First-principles data

Q: What does DFT-PBE give for TiNbHf2O8 [P-42m, no. 111] (-1.6% uniaxial strain along [001])?
A: The unit cell dimension a is 5.111 angstrom, the c lattice constant is 4.932 angstrom, the crystallographic density D_x is 8.066 g/cm^3, the mean NN distance is 1.965 angstrom, the shortest Nb–neighbor distance in the first coordination shell is 1.994 angstrom and the maximum distance from Nb to its first-shell neighbors is 1.994 angstrom.

Q: What does DFT-r2SCAN give for Ga7AsSb6 [R3m, no. 160]?
A: The unit cell dimension a is 4.294 angstrom, the c lattice constant is 73.56 angstrom, the crystallographic density D_x is 5.485 g/cm^3 and the mean NN distance is 2.609 angstrom.

Task: estimate the DFT-PBEsol result for CdCu3O4 [Pm] (+1.2% biaxial strain in the (001) plane).
Answer: unit cell dimension a 5.241 angstrom, lattice parameter b 3.345 angstrom, c lattice constant 5.464 angstrom, crystallographic density D_x 6.422 g/cm^3, mean NN distance 1.943 angstrom and shortest O–neighbor distance in the first coordination shell 1.867 angstrom

Q: What does DFT-PBEsol give for AgBiF4 [Cmmm]?
A: The unit cell dimension a is 7.461 angstrom, the lattice parameter b is 7.816 angstrom, the c lattice constant is 3.714 angstrom, the crystallographic density D_x is 6.024 g/cm^3 and the mean NN distance is 2.281 angstrom.

Q: What does DFT-PBEsol give for VScAs2 [R-3m, no. 166] (+0.8% biaxial strain in the (0001) plane)?
A: The unit cell dimension a is 3.750 angstrom, the c lattice constant is 17.60 angstrom, the crystallographic density D_x is 5.711 g/cm^3, the mean NN distance is 2.581 angstrom, the shortest V–neighbor distance in the first coordination shell is 2.545 angstrom and the maximum distance from V to its first-shell neighbors is 2.545 angstrom.

Q: What does DFT-PBE give for Zn2SSe [P-4m2, no. 115] (+2% biaxial strain in the (001) plane)?
A: The unit cell dimension a is 4.033 angstrom, the c lattice constant is 5.460 angstrom, the crystallographic density D_x is 4.521 g/cm^3, the mean NN distance is 2.416 angstrom, the shortest Se–neighbor distance in the first coordination shell is 2.476 angstrom and the maximum distance from Se to its first-shell neighbors is 2.476 angstrom.

Q: What does DFT-PBEsol give for Cr [Im-3m]?
A: The unit cell dimension a is 2.813 angstrom, the crystallographic density D_x is 7.762 g/cm^3 and the mean NN distance is 2.436 angstrom.
Experimentally, it has a = 2.9 Å and a density of 7.1 g/cm³ (bcc, 293 K).

Q: What does DFT-PBE give for Ga2NP [P3m1, no. 156] (-1.5% biaxial strain in the (0001) plane)?
A: The unit cell dimension a is 3.499 angstrom, the c lattice constant is 5.939 angstrom, the crystallographic density D_x is 4.864 g/cm^3, the mean NN distance is 2.078 angstrom, the shortest Ga–neighbor distance in the first coordination shell is 1.977 angstrom and the maximum distance from Ga to its first-shell neighbors is 2.379 angstrom.

Q: What does DFT-PBEsol give for W2NbSi6 [Fmmm, no. 69] (+1% uniaxial strain along [001])?
A: The unit cell dimension a is 4.552 angstrom, the lattice parameter b is 7.913 angstrom, the c lattice constant is 13.80 angstrom, the crystallographic density D_x is 8.405 g/cm^3, the mean NN distance is 2.626 angstrom and the shortest W–neighbor distance in the first coordination shell is 2.627 angstrom.

Q: What does DFT-r2SCAN give for a two-dimensional structure of W2SSe3 (+2% uniaxial strain in its plane, at right angles to a shortest lattice vector)?
A: The unit cell dimension a is 3.269 angstrom, the lattice parameter b is 5.794 angstrom, the mean NN distance is 2.476 angstrom, the geometric thickness (center to center of the outermost atoms) is 3.360 angstrom, the shortest S–neighbor distance in the first coordination shell is 2.416 angstrom and the maximum distance from S to its first-shell neighbors is 2.423 angstrom.

Q: What does rev-vdW-DF2 give for PbSnSeTe [Pmn2_1, no. 31] (at 6 GPa)?
A: The unit cell dimension a is 4.318 angstrom, the lattice parameter b is 11.56 angstrom, the c lattice constant is 4.332 angstrom, the crystallographic density D_x is 8.176 g/cm^3, the mean NN distance is 2.875 angstrom and the shortest Sn–neighbor distance in the first coordination shell is 2.713 angstrom.

Task: estimate the PBE+D3(BJ) result for 1T-titanium diselenide (+1% biaxial strain in the (0001) plane).
Answer: unit cell dimension a 3.517 angstrom, c lattice constant 5.828 angstrom, crystallographic density D_x 5.475 g/cm^3, mean NN distance 2.548 angstrom, shortest Se–neighbor distance in the first coordination shell 2.548 angstrom and maximum distance from Se to its first-shell neighbors 2.548 angstrom
In the lab, unstrained TiSe2 (hexagonal, P-3m1) shows a = 3.54, c = 6.007 Å and a density of 5.26 g/cm³.

Task: estimate the PBE+D3(BJ) result for HfSSe [P3m1, no. 156] (-0.75% uniaxial strain along [1-100]).
Answer: unit cell dimension a 3.637 angstrom, c lattice constant 5.931 angstrom, crystallographic density D_x 7.045 g/cm^3, mean NN distance 2.573 angstrom, shortest S–neighbor distance in the first coordination shell 2.529 angstrom and maximum distance from S to its first-shell neighbors 2.533 angstrom

Task: estimate the DFT-r2SCAN result for AuSr2N [Cmcm, no. 63].
Answer: unit cell dimension a 3.768 angstrom, lattice parameter b 19.07 angstrom, c lattice constant 5.253 angstrom, crystallographic density D_x 6.798 g/cm^3 and mean NN distance 2.694 angstrom
As measured, it has a = 3.79, b = 19.005, c = 5.244 Å (diffraction, on the paper's own axes).

Q: What does PBE+D3(BJ) give for Sb2Se2Te [R3m, no. 160] (-1.5% biaxial strain in the (0001) plane)?
A: The unit cell dimension a is 4.045 angstrom, the c lattice constant is 29.06 angstrom, the crystallographic density D_x is 6.399 g/cm^3, the mean NN distance is 2.895 angstrom, the shortest Sb–neighbor distance in the first coordination shell is 2.808 angstrom and the maximum distance from Sb to its first-shell neighbors is 2.994 angstrom.
Experimentally, unstrained Sb2Se2Te (R3m) has a = 4.112, c = 29.495 Å (diffraction).

Q: What does DFT-PBEsol give for Ta3CN2 [Amm2, no. 38] (-3.6% biaxial strain in the (001) plane)?
A: The unit cell dimension a is 2.808 angstrom, the lattice parameter b is 8.823 angstrom, the c lattice constant is 5.320 angstrom, the crystallographic density D_x is 14.69 g/cm^3, the mean NN distance is 2.063 angstrom and the shortest C–neighbor distance in the first coordination shell is 2.081 angstrom.

Q: What does DFT-PBEsol give for VAl3O6 [R3]?
A: The unit cell dimension a is 4.849 angstrom, the c lattice constant is 13.19 angstrom, the crystallographic density D_x is 4.228 g/cm^3 and the mean NN distance is 1.877 angstrom.

Task: estimate the DFT-PBE result for Ni2GaBi [Pmn21] (-0.75% uniaxial strain along [001]).
Answer: unit cell dimension a 4.063 angstrom, lattice parameter b 6.258 angstrom, c lattice constant 5.133 angstrom, crystallographic density D_x 10.08 g/cm^3, mean NN distance 2.538 angstrom and shortest Bi–neighbor distance in the first coordination shell 2.745 angstrom

Q: What does PBE+U give for Mn3Dy2Sb3O14 [C2/m, no. 12]?
A: The unit cell dimension a is 12.54 angstrom, the lattice parameter b is 7.343 angstrom, the c lattice constant is 7.245 angstrom and the conventional unit cell angle β is 124.6 degrees.

Q: What does DFT-PBE give for Y2Sc3AlN6 [C2/m]?
A: The unit cell dimension a is 5.673 angstrom, the lattice parameter b is 9.706 angstrom, the c lattice constant is 5.647 angstrom, the crystallographic density D_x is 4.830 g/cm^3, the mean NN distance is 2.220 angstrom and the conventional unit cell angle β is 110.4 degrees.

Q: What does DFT (LDA) give for GaInAg2Te4 [Fmm2, no. 42] (+1.2% uniaxial strain along [010])?
A: The unit cell dimension a is 8.775 angstrom, the lattice parameter b is 8.910 angstrom, the c lattice constant is 12.52 angstrom, the crystallographic density D_x is 6.178 g/cm^3, the mean NN distance is 2.671 angstrom and the shortest In–neighbor distance in the first coordination shell is 2.811 angstrom.

Task: estimate the rVV10 result for AlBN2 [P-6m2, no. 187].
Answer: unit cell dimension a 2.888 angstrom, c lattice constant 6.982 angstrom, crystallographic density D_x 2.167 g/cm^3 and mean NN distance 1.667 angstrom

Task: estimate the DFT-PBE result for PdNiTl [Pnma].
Answer: unit cell dimension a 5.750 angstrom, lattice parameter b 3.975 angstrom and c lattice constant 8.585 angstrom

Task: estimate the DFT-r2SCAN result for Ta7NbC2N2 [Pm] (-2.4% biaxial strain in the (010) plane).
Answer: unit cell dimension a 4.782 angstrom, lattice parameter b 3.158 angstrom, c lattice constant 10.50 angstrom, crystallographic density D_x 14.78 g/cm^3, mean NN distance 2.131 angstrom and shortest C–neighbor distance in the first coordination shell 2.137 angstrom

Task: estimate the DFT-PBEsol result for CrCS [Pmn2_1, no. 31] (+0.8% biaxial strain in the (001) plane).
Answer: unit cell dimension a 2.913 angstrom, lattice parameter b 5.265 angstrom, c lattice constant 4.254 angstrom, crystallographic density D_x 4.891 g/cm^3, mean NN distance 1.803 angstrom and shortest S–neighbor distance in the first coordination shell 1.719 angstrom

Task: estimate the DFT-PBE result for NiPtIr2Si4 [Pm, no. 6].
Answer: unit cell dimension a 5.377 angstrom, lattice parameter b 3.513 angstrom, c lattice constant 6.015 angstrom, crystallographic density D_x 10.97 g/cm^3, mean NN distance 2.387 angstrom and conventional unit cell angle β 90.11 degrees

Task: estimate the DFT-PBEsol result for SnNiCuAg [R3m, no. 160].
Answer: unit cell dimension a 4.344 angstrom, c lattice constant 21.81 angstrom, crystallographic density D_x 9.752 g/cm^3 and mean NN distance 2.566 angstrom

Q: What does DFT-PBEsol give for Ge3Si3N8 [P-6, no. 174] (+1.2% biaxial strain in the (0001) plane)?
A: The unit cell dimension a is 7.929 angstrom, the c lattice constant is 2.980 angstrom, the crystallographic density D_x is 4.239 g/cm^3, the mean NN distance is 1.776 angstrom, the shortest Si–neighbor distance in the first coordination shell is 1.749 angstrom and the maximum distance from Si to its first-shell neighbors is 1.761 angstrom.

Task: estimate the DFT-PBE result for divanadium hydride [C2/m, no. 12].
Answer: unit cell dimension a 4.443 angstrom, lattice parameter b 2.956 angstrom, c lattice constant 4.464 angstrom, crystallographic density D_x 5.875 g/cm^3, mean NN distance 1.799 angstrom and conventional unit cell angle β 97.23 degrees
Experimentally, it has a = 4.457, b = 3.002, c = 4.476 Å (powder, 300 K, on the paper's own axes).

Q: What does DFT-PBE give for CeFeCoP2 [I-4m2]?
A: The unit cell dimension a is 3.721 angstrom, the c lattice constant is 10.85 angstrom, the crystallographic density D_x is 7.008 g/cm^3 and the mean NN distance is 2.370 angstrom.

Task: estimate the PBE+U result for Ti7MnK3O17 [Cm, no. 8].
Answer: unit cell dimension a 15.88 angstrom, lattice parameter b 3.839 angstrom, c lattice constant 12.23 angstrom and conventional unit cell angle β 96.80 degrees

Q: What does rev-vdW-DF2 give for Sn4S2SeTe [Pm, no. 6] (+0.5% biaxial strain in the (100) plane)?
A: The unit cell dimension a is 4.571 angstrom, the lattice parameter b is 4.182 angstrom, the c lattice constant is 11.66 angstrom, the crystallographic density D_x is 5.556 g/cm^3, the mean NN distance is 2.714 angstrom and the shortest S–neighbor distance in the first coordination shell is 2.619 angstrom.